First-principles data

crystal  space group  method  remark  result  experiment
BaCa₂(CO₃)₂F₂  Cmcm  HSE06  -  electronic dielectric constant 2.49; index of refraction 1.58; birefringence Δn 0.107; below-gap reflectance 0.050; electronic polarizability volume 13.6 Å³ per formula unit  refractive index 1.614 (podlesnoite, at 589 nm, greatest principal value)
Cs₂SiF₆ (cesium silicofluoride)  Fm-3m  r2SCAN  -  electronic dielectric constant 1.97; lattice contribution to the permittivity ε_latt 2.91; index of refraction 1.40; birefringence Δn 0.000; below-gap reflectance 0.028; electronic polarizability volume 10.2 Å³ per formula unit  refractive index 1.39 (at 589.3 nm)
In5P3S3  Pmm2  r²SCAN and r²SCAN+rVV10  -  electronic dielectric constant 7.22; lattice contribution to the permittivity ε_latt 4.41; index of refraction 2.69; birefringence Δn 0.052; below-gap reflectance 0.209; electronic polarizability volume 46.5 Å³ per formula unit  -
La₃Ta₂N₅Se₂  I4/mmm  r2SCAN  has imaginary modes  electronic dielectric constant 11.1; index of refraction 3.33; birefringence Δn 0.430; below-gap reflectance 0.289; electronic polarizability volume 37.4 Å³ per formula unit; maximum polar LO phonon wavenumber 984 cm⁻¹  -
alpha-NaFeO2-type KCeS₂  -  r²SCAN+rVV10 and HSE06  -  electronic dielectric constant 4.32; lattice contribution to the permittivity ε_latt 6.50; index of refraction 2.08; birefringence Δn 0.252; below-gap reflectance 0.123; electronic polarizability volume 14.0 Å³ per formula unit  -
Mn₂CrTaO₆  R3  r²SCAN+U and HSE06  -  electronic dielectric constant 4.81; lattice contribution to the permittivity ε_latt 17.0; index of refraction 2.19; birefringence Δn 0.013; below-gap reflectance 0.140; electronic polarizability volume 14.6 Å³ per formula unit  -
Y₃CoO₆  Cmc2₁  HSE06  -  electronic dielectric constant 4.09; index of refraction 2.02; birefringence Δn 0.115; below-gap reflectance 0.114; electronic polarizability volume 16.1 Å³ per formula unit  -
KNd₂CuS₄  Cmcm  HSE06  -  electronic dielectric constant 5.47; index of refraction 2.34; birefringence Δn 0.198; below-gap reflectance 0.161; electronic polarizability volume 28.2 Å³ per formula unit  -